Computed values

## tantalum molybdenum carbide (TaMoC2) [R-3m, No. 166], biaxially strained by +3.6% in the (10-10) plane
GGA-PBEsol results
atomic volume: 11.0 Å3/atom

## MgZn2O3 [Imm2], +5.4% shear strain between [001] and [100]
HSE06@PBE results
computed energy band gap: 3.06 eV
experiment: MgZn2O3 (alloy, P63mc): band gap = 3.99 eV (film, optical transmission)

## Fe3RhCo2 intermetallic [Pmma, No. 51], under uniaxial strain of +1.6% in the [001] direction
GGA-PBE results
atomic volume: 12.3 Å3/atom

## Ga4TeSe2S [P3m1]
PET-MAD-S 1.6+D3(BJ) (machine-learned potential) results
VRH shear modulus G: 19.81 GPa
isotropic Young's modulus in the Voigt–Reuss–Hill (VRH) scheme: 49.79 GPa
elastic stiffness constant C11: 93.66 GPa
elastic stiffness constant C12: 25.25 GPa
elastic stiffness constant C13: 11.46 GPa
elastic stiffness constant C33: 45.98 GPa

## GeSiO4 [P63]
MACE-MPA-0 (machine-learned potential) results
atomic volume: 17.2 Å3/atom

## SnPtS2Se2, sheet, -1.2% biaxial strain in its plane
HSEsol results
remark: doubtful: it includes the strain energy of another functional's geometry
E(ε) − E(0): -8.732 meV atom⁻¹

## niobium vanadium oxide (NbVO4) [I41md, No. 109], under uniaxial strain of -3% in the [001] direction
GGA-PBEsol results
atomic volume: 10.6 Å3/atom

## MnP-type NiSi [Pnma], at 20 GPa
GGA-PBEsol results
remark: without LO-TO splitting
ω_max(Γ): 459 cm-1
experiment: NiSi (Pnma): highest zone-centre phonon = 398 cm⁻¹ (film, Raman scattering at room temperature)

## barium scandium tantalum oxide (Ba2ScTaO6) [P4/mmm, No. 123]
GGA-PBEsol results
atomic volume: 13.8 Å3/atom

## Heusler Co2FeIn [Fm-3m, No. 225]
revPBE results
average electron speed at the Fermi level: 4.686 10⁵ m/s
highest spin moment of any atom: 2.849 μB

## ZnSc2GeO6 [I4/m]
MACE-MPA-0 (machine-learned potential) results
lowest zone-center optical phonon frequency (negative if imaginary): -318.5 cm-1

## VHfS2Se2, sheet
GGA-PBE results
remark: doubtful
a-axis length: 3.503 Å
maximum distance from V to its first-shell neighbors: 2.567 Å

## CoCu [P-6m2], -1.6% biaxial strain in the (10-10) plane
GGA-PBE results
D(E) averaged from about 0.2 eV below to about 0.2 eV above EF: 1.003 states/eV per atom
average electron speed at the Fermi level: 3.180 10⁵ m/s
near-EF spin polarization: -66.31 %
highest spin moment of any atom: 1.586 μB
E(ε) − E(0): 5.622 meV atom⁻¹
direction-averaged in-plane stress σip (positive for tension): -4.732 GPa

## Pb11Bi intermetallic [Pmm2, No. 25]
PET-MAD-S 1.6 (machine-learned potential) results
remark: without LO-TO splitting
ω_max(Γ): 65 cm-1

## cadmium zinc selenide (CdZnSe2) [P3m1, No. 156]
Stillinger-Weber (force field) results
remark: without LO-TO splitting
ω_max(Γ): 318 cm-1

## ZnSnO3 (zinc tin trioxide) [R3m, No. 160], +2.4% biaxial strain in (0001), no Poisson relaxation
r2SCAN+rVV10 results
computed minimum direct band gap: 0.386 eV
experiment: unstrained ZnSnO3 (R-3): band gap = 3.7 eV (powder, optical absorption)

## TaAg3 intermetallic [Pm-3m, No. 221], under uniaxial strain of -3% in the [111] direction
GGA-PBE results
atomic volume: 17.9 Å3/atom

## Tb3MnNiB6 [P63/m]
GGA-PBE results
atomic volume: 14.2 Å3/atom

## lithium iron oxide (Li2FeO3) [Cmc21, No. 36], +2% biaxial strain in (100), no Poisson relaxation
GGA-PBEsol results
remark: doubtful
harmonic mean of the directional hole effective masses: 3.725 m₀

## MgCdZn2S4 [P3m1], -2% uniaxial strain along [0001]
GGA-PBE results
atomic volume: 22.1 Å3/atom

## ZrCl4 [P2/c], +1.5% biaxial strain in the (010) plane
PBE+D3(BJ) results
computed energy band gap: 3.58 eV

## fcc cobalt metal
r²SCAN results
D(E) averaged from about 0.2 eV below to about 0.2 eV above EF: 0.649 states/eV per atom
average electron speed at the Fermi level: 5.397 10⁵ m/s
near-EF spin polarization: -60.70 %
highest spin moment of any atom: 1.909 μB
experiment: Co (cubic close-packed (fcc), nanocrystalline, Fm-3m): ordered moment = 1.8 μB (film, 21.6 nm, for Co, 300 K, SQUID magnetometry)

## SnSi4Ge5 [I-4], -0.5% uniaxial strain along [001]
GFN1-xTB (tight binding) results
atomic volume: 23.8 Å3/atom

## Nb8As3P5 [Cm, No. 8], biaxially strained by +3% in the (001) plane
r²SCAN results
remark: doubtful: the average over energy may be far from the value at the Fermi level itself, and can even change the other way
D(E) averaged from about 0.4 eV below to about 0.4 eV above EF: 0.264 states/eV per atom

## Ge3SiO8 [C2/m]
GGA-PBE results
remark: without LO-TO splitting
ω_max(Γ): 816 cm-1

## potassium gallium niobium oxide (K8GaNbO8) [C2/m, No. 12]
GGA-PBE results
atomic volume: 21.1 Å3/atom

## TiNbCN [R3m, No. 160]
GGA-PBEsol results
atomic volume: 10.2 Å3/atom

## WMoRu6 intermetallic [P-6m2, No. 187], under uniaxial strain of -1.5% in the [1-100] direction
GGA-PBE results
D(E) averaged from about 0.2 eV below to about 0.2 eV above EF: 1.037 states/eV per atom
E(ε) − E(0): 4.624 meV atom⁻¹
applied uniaxial stress (σ > 0 for tension): -6.681 GPa

## InGaPSb [Pmm2, No. 25], biaxially strained by +2.4% in the (100) plane
GGA-PBE results
lowest zone-center optical phonon frequency (negative if imaginary): 57.62 cm-1

## yttrium lutetium oxide (YLuO3) [P-3m1, No. 164]
SevenNet-0 (machine-learned potential) results
lowest zone-center optical phonon frequency (negative if imaginary): 61.46 cm-1

## In6NP5 [C222, No. 21]
SevenNet-0 (machine-learned potential) results
VRH shear modulus G: 22.94 GPa
isotropic Young's modulus in the Voigt–Reuss–Hill (VRH) scheme: 60.80 GPa
Poisson's ratio (Voigt–Reuss–Hill average): 0.325
hardness (Vickers, empirical estimate): 3.464 GPa
polycrystalline longitudinal elastic wave velocity vl: 4.261 km/s
transverse wave speed cT in a polycrystalline solid: 2.169 km/s

## MgPb2S2Se [Imm2, No. 44], +1.5% biaxial strain in (100), no Poisson relaxation
GGA-PBE results
average distance from each atom to its closest neighbor: 2.791 Å
smallest first-neighbour distance of lead: 2.893 Å
maximum distance from Pb to its first-shell neighbors: 3.191 Å